{"compound": "monoclinic Sc6P3TeSe2", "space_group": "No. 12", "method": "HSE06", "calculated bandgap energy [eV]": 0.00}
{"compound": "rhombohedral Bi2Au3KRb2", "space_group": "No. 166", "system": "external pressure of 1 GPa", "method": "LDA", "calculated bandgap energy [eV]": 0.75}
{"compound": "tetragonal PdSc2Si2", "space_group": "No. 127", "method": "MS0", "calculated bandgap energy [eV]": 0.00}
{"compound": "rhombohedral Ru2CrSi", "space_group": "No. 166", "method": "PBEsol", "calculated bandgap energy [eV]": 0.23}
{"compound": "rhombohedral ordered ZnS0.2Se0.8", "space_group": "No. 160", "method": "PBEsol", "calculated bandgap energy [eV]": 1.28, "experiment": "ZnS0.2Se0.8 (P63mc): band gap = 2.84 eV (nanostructure, UV-vis absorption edge)"}
{"compound": "rhombohedral NbY2KO6", "space_group": "No. 146", "method": "PBEsol", "calculated bandgap energy [eV]": 3.72}
{"compound": "rhombohedral InZrSeS", "space_group": "No. 160", "method": "HSEsol", "calculated bandgap energy [eV]": 0.00}
{"compound": "vacancy-ordered double perovskite Cs2HfBr6", "space_group": "Fm-3m", "method": "HSE06", "calculated bandgap energy [eV]": 4.42}
{"compound": "tetragonal Cu2YSi2", "space_group": "No. 139", "method": "HISS", "calculated bandgap energy [eV]": 0.00}
{"compound": "rhombohedral GaSrB2O6", "space_group": "No. 148", "system": "(0001)-plane biaxial strain: -1%", "method": "HSE06", "calculated bandgap energy [eV]": 0.00}
{"compound": "tetragonal ZnFe6Si", "space_group": "No. 123", "system": "constrained to the Fe6SnSi lattice", "method": "PBEsol+DMFT", "calculated bandgap energy [eV]": 0.00}
{"compound": "Ag3TlBi2O6", "space_group": "C2/m", "method": "r²SCAN+D4", "calculated bandgap energy [eV]": 1.55}
{"compound": "tetragonal Pd2RuMg", "space_group": "No. 123", "method": "HSE06", "calculated bandgap energy [eV]": 0.00}
{"compound": "trigonal Co4W3Nb2", "space_group": "No. 164", "method": "HSE12s", "calculated bandgap energy [eV]": 0.00}
{"compound": "rhombohedral Li5NCl2", "space_group": "No. 166", "method": "LC-ωPBE", "calculated bandgap energy [eV]": 8.34}
{"compound": "monoclinic ordered Ca2AuAs0.5P0.5", "space_group": "No. 10", "method": "HISS", "calculated bandgap energy [eV]": 0.69}